{"compound": "ε-FeSi", "space_group": "P2₁3, cubic", "system": "under biaxial strain of +1% in the (111) plane", "method": "GGA-PBEsol", "volume per atom [Å3/atom]": 11.0}
{"compound": "MoTe₂", "system": "2D sheet", "method": "r2SCAN+rVV10+SOC", "remark": "without LO-TO splitting", "maximum zone-center phonon frequency (no LO-TO splitting) [cm^-1]": 294}
{"compound": "K₂O₇Zn₆", "space_group": "P4₂/mnm, tetragonal", "system": "under biaxial strain of -1.5% in the (100) plane", "method": "GGA-PBEsol", "calculated minimum vertical band gap [eV]": 0.775}
{"compound": "Cd₆S₇Zn", "space_group": "I4̄m2, tetragonal", "system": "under biaxial strain of -2% in the (110) plane", "method": "GGA-PBE", "CBM effective mass [m0]": 0.15}
{"compound": "bixbyite Lu₂O₃", "method": "PBE0", "calculated minimum vertical band gap [eV]": 6.128, "experimental value": "band gap 5.5 eV (optical edge)"}
{"compound": "B2 RuTi", "method": "MACE-MPA-0 (machine-learned potential)", "volume per atom [Å3/atom]": 14.6, "experimental value": "volume 14.42 Å³/atom (diffraction)"}
{"compound": "AgCuN", "space_group": "P6₃/mmc, hexagonal", "system": "initially P63mc", "method": "PET-OMAD-S (machine-learned potential)", "total-energy difference E − E_P63/mmc [meV per atom]": 0.00}
{"compound": "Hf₃O₈Zr", "space_group": "Pmm2, orthorhombic", "method": "r²SCAN", "calculated band gap Eg [eV]": 5.02}
{"compound": "C₂WZr", "space_group": "P4/mmm, tetragonal", "method": "PET-OMat-S (machine-learned potential)", "lowest optical phonon frequency at Γ (imaginary shown as negative) [cm^-1]": 156.2}
{"compound": "TiZr3O8", "space_group": "I4/mmm", "method": "r²SCAN", "remark": "doubtful", "CBM effective mass [m0]": 1.88}
{"compound": "InGa5P3Sb3", "space_group": "Cm", "method": "PET-OMat-S (machine-learned potential)", "remark": "without LO-TO splitting", "maximum zone-center phonon frequency (no LO-TO splitting) [cm^-1]": 330}
{"compound": "S₂Zr", "system": "2D sheet, uniaxial strain of -1.5% parallel to the shortest primitive vector", "method": "DFT-LDA", "average nearest-neighbour interatomic distance [Å]": 2.520, "thickness between the outermost atoms [Å]": 2.901, "shortest bond length from Zr to its first coordination sphere [Å]": 2.520, "d_max from Zr to its first coordination shell [Å]": 2.531, "in-plane transverse strain [%]": 0.281}